Simulation summary

With r²SCAN+U, we obtain for CuNiF5 in P-1 a C24 of -2.7 GPa, a C25 of -2.8 GPa, a C26 of -11.0 GPa, a C34 of 0.0 GPa, a C35 of -26.8 GPa and a C36 of -7.0 GPa.
With r²SCAN, we obtain for rhombohedral VMn₅Si₂ in R3̄m, #166 a calculated insulating-spin bandgap of 0.80 eV.
Calculations on hexagonal La₇Pd₃ in P6₃mc, #186 with r²SCAN yield a bare plasma frequency ω_pl of 1.80 eV, a square root of the mean-square Fermi velocity of 1.96 ×10⁵ m/s, a ρ_0λ product of 31.9 ×10⁻¹⁶ Ω m², a lowest Drude plasma frequency of 1.60 eV, a largest principal value of ω_p of 2.13 eV and a ρλ product along the best axis of 22.5 ×10⁻¹⁶ Ω m².
Calculations on Dion–Jacobson layered perovskite CsSr₂Nb₃O₁₀ with r²SCAN yield a Bader partial charge averaged over Cs sites of 0.90 e, a Bader partial charge averaged over Sr sites of 1.64 e, a Bader partial charge averaged over Nb sites of 2.84 e and a Bader partial charge averaged over O sites of -1.27 e.
With r²SCAN, we obtain for tetragonal Ti₄TaMn₅ in P4/mmm, #123 an orbital-resolved DOS at E_F for Ti 3d (eV⁻¹ per Ti atom) of 0.57, an orbital-resolved DOS at E_F for Ta 5d (eV⁻¹ per Ta atom) of 0.18 and an orbital-resolved DOS at E_F for Mn 3d (eV⁻¹ per Mn atom) of 0.68.
With r²SCAN+U, we obtain for orthorhombic BiMnAlO₅ in Pbam, #55 a m*_DOS (electrons) of 4.3 mₑ, an effective conduction band density of states (300 K) of 2.2e+20 cm⁻³, a spacing of the two lowest conduction bands in the spin channel of the CBM of 0.00 eV, an effective mass of holes of 2.0 mₑ, a density of states effective mass of holes of 2.1 mₑ and an effective density of states for holes at room temperature of 7.4e+19 cm⁻³.
With r²SCAN, we obtain for monoclinic Pb₄ZnTiNb₂O₁₂ in Pm, #6 a Pb 6s electron count per atom (filled states) of 1.8, a DOS-weighted average of E − E_VBM over occupied Pb 6s states of -6.41 eV, a Pb 6p electron count per atom (filled states) of 0.9, a DOS-weighted average of E − E_VBM over occupied Pb 6p states of -4.02 eV, a Zn 3d electron count per atom (filled states) of 9.9 and a DOS-weighted average of E − E_VBM over occupied Zn 3d states of -5.25 eV.
Calculations on rhombohedral silver chromium diselenide in R3̄m, #166 with r²SCAN yield a volume per atom of 22.8 Å^3/atom. In experiments on AgCrSe2 (R3m), the volume is 20.66 Å³/atom (4 K, diffraction).
Calculations on rhombohedral Ru₃S₈ in R3̄, #148 with r²SCAN yield a Re(ε) at 633 nm of 14 and an imaginary permittivity ε″ at 633 nm of 5.2.
With r²SCAN+rVV10 shifted to the HSE06 gap, we obtain for CaSn2I6 in R-3m a calculated energy difference ΔE (absorption onset minus band gap) of 0.21 eV, a direct absorption onset at α = 10 μm⁻¹ of 3.28 eV, a direct optical absorption coefficient α at λ = 589 nm of 0.00 per μm and a theoretical maximum power conversion efficiency of a 0.5 μm thick solar cell from direct absorption of 8.6 %.
With r²SCAN, we obtain for monoclinic ZnInGaSe₂S₂ in C2, #5 a bulk modulus B_0 of 42 GPa.
Calculations on YBiO2S in P21/m with r²SCAN yield an effective hole mass along a direction tilted 18° from the normal to the a–b plane of 0.32 mₑ, a valence-band hole effective mass at an angle of 18° to a of 1.2 mₑ and a hole eff. mass (b direction) of 2.2 mₑ.